r²SCAN gives Ti3Pd8In5 (Pm-3m) a mean atomic volume of 16.7 Å³ per atom.
Boltzmann equation in r²SCAN+rVV10 gives orthorhombic KSb (P212121) (temperature: 300) a r2SCAN BTE lattice thermal conductivity at 300 K, averaged over x, y and z of 0.40 W/mK, a r2SCAN BTE phonon thermal conductivity κph in the direction of poorest heat conduction at 300 K of 0.27 W/mK and a highest-to-lowest directional ratio of lattice thermal conductivity κl at 300 K obtained by solving the BTE with r2SCAN force constants of 2.15.
GGA-PBEsol predicts that tetragonal FSSm (P4/nmm) has a Hubbard-I promotion energy of an f electron into empty conduction states of 7.5 eV.
r²SCAN+rVV10 predicts that tetragonal CaCsP (P4/nmm) has a highest Γ-point phonon frequency without LO–TO splitting of 251 1/cm, a Raman shift of the most intense peak of 70 1/cm, a dS/dΩ of the strongest Raman line with ω > 50 cm⁻¹ of 603.7 10⁻⁹ per cm and steradian, a total Raman efficiency S_tot for shifts above 50 cm⁻¹ without LO lines of 1142.1 10⁻⁹ per cm and steradian and a Raman peak area ratio A_strongest/A_total for non-LO modes above 50 cm⁻¹ of 53 %.
HSE06 gives Ga2Al4O9 (C2/c) a calculated band-gap energy of 6.27 eV.
the Bethe-Salpeter equation (on r²SCAN's bands) predicts that trigonal BHN (P3m1) has a Bethe-Salpeter binding energy Eb of the first singlet exciton of 0.373 eV, an energy separation from S1 to the first bright excitonic state of 211 meV and a first bright exciton's total oscillator strength of 8.27 per nm³.
HSE06 gives orthorhombic CuP3Si2 (Imm2) a formation energy of -0.26 eV per atom.
GGA-PBEsol gives trigonal Ca2S3Th (P-3m1) a formation energy of -2.07 eV per atom.
r²SCAN gives cubic AlCs2F6Tl (Fm-3m) a high-frequency dielectric constant ε∞ of 2.48, a frequency of the lowest-lying optic mode at the zone centre of 62 1/cm and a maximum phonon frequency ω_max at Γ (with NAC) of 615 1/cm.
HSE06 predicts that RbTaO2Cl2 (P4/mmm) has a calculated band-gap energy of 3.41 eV.
r²SCAN+rVV10 predicts that Na2CdSnS4 (I-42m) has a mean atomic volume of 21.9 Å³ per atom.
Experimentally, K2Mg2(SO4)3 (P213) has a linear thermal expansion coefficient of 13 10⁻⁶/K (langbeinite, 298 K). r²SCAN, quasi-harmonic to first order predicts that cubic K2Mg2(SO4)3 (sulfate of potash magnesia) (P213) has a r²SCAN orientation-averaged coefficient of linear thermal expansion at 300 K of 13.2 10⁻⁶/K, a linear thermal expansivity α averaged from 300 K to 1000 K using the r2SCAN meta-GGA of 14.8 10⁻⁶/K, a Grüneisen γ (300 K, r²SCAN) of 1.07 and an isochoric temperature derivative of pressure at 300 K from r2SCAN of 2.28 MPa/K.
r²SCAN, of the electrons alone, at long wavelengths gives tetragonal Ca(SCN)2 (calcium thiocyanate) (P42/nmc) a birefringence of 0.453 and a refraction index of 1.838.
Experiment gives CuInS2 (I-42d) a volume of 21.22 Å³/atom (diffraction). r²SCAN+rVV10 predicts that CuAu-ordered CuInS2 (P-4m2) has a mean atomic volume of 20.9 Å³ per atom.
r²SCAN predicts that orthorhombic BeHf (Cmcm) has a mean atomic volume of 15.5 Å³ per atom.
r²SCAN+rVV10, from the Fermi surface predicts that ThPdIn (P-62m) has an average plasma frequency of 2.86 eV.